DFT results

formula & space group & functional & result & lab value \\
\hline
Ag$_{3}$PtY$_{4}$ & Pmm2 & r2SCAN meta-GGA & modulus of rigidity (G) 14.2 GPa; elastic modulus (E) 40.0 GPa; transverse contraction ratio 0.41; density ρ 7.57 g/cc; bulk modulus (K) 74.6 GPa; elastic anisotropy index Aᵁ 13 & - \\
CoTa2O6 & P321 & r²SCAN+U & bulk elastic modulus 223 GPa & - \\
CrKP$_{2}$S$_{7}$ & C2 & r2SCAN meta-GGA & mean local plus induced spin moment per Cr atom 3 Bohr magnetons & - \\
VBiCaO$_{5}$ & P2$_{1}$/c & r2SCAN meta-GGA & atomic volume 16.1 Å³ per atom & VBiCaO5 (Pbca): volume = 14.78 Å³/atom (diffraction) \\
RhGeSe & P2$_{1}$ & r2SCAN meta-GGA & hole eff. mass (10° from bc-plane normal) 0.31 m0; hole effective mass along b 0.85 m0; hole effective mass at 10° from the c axis 1.3 m0 & - \\
C$_{6}$H$_{18}$SSi$_{2}$ & C2/c & r²SCAN+rVV10 shifted to the HSE06 gap & long-wavelength index of refraction 1.62; high-frequency dielectric constant 2.64; refractive index at 589 nm 1.64; double refraction at long wavelengths 0.058; Δn(589 nm) 0.063; Abbe coefficient 47 & - \\
Ni$_{2}$Fe$_{3}$SbP$_{6}$O$_{24}$ & R3 & r²SCAN+U & modulus of rigidity (G) 60.8 GPa; elastic modulus (E) 160 GPa; transverse contraction ratio 0.32; density ρ 3.73 g/cc; bulk modulus (K) 143 GPa; elastic anisotropy index Aᵁ 0.10 & - \\
MnPd5As & P4/mmm & r2SCAN meta-GGA & log-log slope of magnetic moment versus volume 0.19; bulk modulus (K) 159 GPa & - \\